{"formula": "MnFeSi2", "sg": "P21", "xc": "PBEsol", "smallest interatomic separation [angstrom]": 2.244}
{"formula": "TaNb₂Ge₆ (001)", "sg": "#21", "case": "20.2 Å film", "xc": "MACE-MPA-0 (machine-learned potential)", "surface energy γ [J m⁻²]": 1.42}
{"formula": "tin monoarsenide", "sg": "#160", "case": "sheet, 1 layer", "xc": "r2SCAN+D3(BJ)", "cleavage energy E_cl [J m⁻²]": 0.32}
{"formula": "Na₂CdSiSeS₃", "sg": "#8", "xc": "r2SCAN+D3(BJ)", "remark": "doubtful: it includes the strain energy of another functional's geometry", "ΔE_mix vs. I4̄2m Na₂CdSiSe₄ and I4̄2m Na₂CdSiS₄ [meV per atom]": 2.578}
{"formula": "SrVCoP2", "sg": "I-4m2", "case": "(100) surface, 7.6 Å film", "xc": "vdW-DF-cx", "remark": "doubtful: it includes the strain energy of another functional's geometry", "surface energy γ [J m⁻²]": 1.65}
{"formula": "NaSr₂RuO₆", "sg": "#14", "case": "neutral Na-on-Ru antisite defect (Na_Ru), 40-atom cell", "xc": "r2SCAN", "average outward displacement of the defect's nearest neighbors [angstrom]": 0.220, "maximum host-atom displacement [angstrom]": 0.592}
{"formula": "W₂Mo (001)", "sg": "#139", "case": "9.4 Å film", "xc": "PBEsol", "E_vac − E_F [eV]": 4.27}
{"formula": "Pt2Ag3", "sg": "R-3m", "case": "(10-11) surface, 4.8 Å film", "xc": "optB88-vdW", "E_vac − E_F [eV]": 5.24}
{"formula": "GaAl3P2As2", "sg": "P3m1", "xc": "PBEsol", "calculated minimum direct band gap [eV]": 1.315}
{"formula": "tetragonal calcium wolframate", "case": "Bi replacing Ca (Bi_Ca), 1 in 8", "xc": "r2SCAN", "ΔE_sub [eV]": 7.06}
{"formula": "Nb₁₄ZnSn", "sg": "#123", "case": "neutral Nb vacancy (V_Nb) (site 3 of 5), 32-atom cell", "xc": "PBEsol", "density of electronic states g(E) within roughly 0.4 eV on either side of the Fermi level [states/eV per atom]": 0.953}
{"formula": "Co3O4", "sg": "Fd-3m", "experimental value": "ordered moment = 3.02 μB (normal spinel, for Co)", "xc": "PBEsol0", "calculated largest gap near E_F [eV]": 3.756, "calculated E_gap (HOMO-LUMO) [eV]": 3.756, "maximum spin magnetic moment on a single atom [μ_B]": 2.516}
{"formula": "CoNiMn2", "sg": "P4/mmm", "xc": "AM05", "calculated band gap [eV]": 0.00}
{"formula": "ZrNbMn₂ (110)", "sg": "#225", "case": "8.7 Å film", "xc": "r2SCAN", "density of electronic states g(E) within roughly 0.2 eV on either side of the Fermi level [states/eV per atom]": 0.863, "spin polarization around the Fermi energy [%]": -17.25, "maximum spin magnetic moment on a single atom [μ_B]": 3.490}
{"formula": "CsH", "sg": "P63/mmc", "case": "(10-10) surface, 18.6 Å film", "xc": "r2SCAN", "VBM depth below vacuum [eV]": 2.28}
{"formula": "Cu3Au-type MnPt₃", "case": "Si replacing Pt (Si_Pt), 1 in 24", "xc": "rMS-RPBEl", "remark": "doubtful: it includes the strain energy of another functional's geometry", "ΔE_sub [eV]": -0.89}